First-principles data

DFT-PBEsol run on trigonal SiSe2 in No. 154 finished: mean atomic volume = 24.8 Å³ per atom [measured: SiSe2 (Ibam): volume = 28.25 Å³/atom (diffraction)]
DFT-PBEsol run on 2H-InAs, +2.4% (11-20) biaxial strain finished: mean atomic volume = 29.0 Å³ per atom [measured: unstrained InAs (F-43m): volume = 27.79 Å³/atom (diffraction)]
PET-OMAD-S+D3(BJ) (machine-learned potential) run on 15R-SiC finished: mean atomic volume = 10.2 Å³ per atom [measured: SiC (P3m1): volume = 10.33 Å³/atom (diffraction)]
MACE-MPA-0 (machine-learned potential) run on tetragonal Cu3VO4 in No. 121, uniaxial strain ε = +1% along [100] finished: mean atomic volume = 12.2 Å³ per atom